Pb2CdF6 in P-3m1 was studied in DFT (PBE), where its calculated band gap equals 3.55 eV.
Within r2SCAN+rVV10, LuOCl in Pmmn is found to have a formation energy of -3.38 eV per atom. When LuOCl (phase not stated) is measured, the formation enthalpy is -227 kcal/mol (298 K).
Sr₂Mn₂O₅ in Pbam was studied in DFT (r2SCAN), where its largest atomic moment equals 3.06 μB, its magnetisation equals 0.00 T and its lead of parallel spins over the best other order equals -82 meV per magnetic atom. In experiments on it, the ordered moment is 3.44 μB (for Mn, at 20 K, by neutron diffraction, on a powder).
Within DFT (r2SCAN), In₂CrTe₄ in I4/m is found to have a volume of 35.0 Å³ per atom.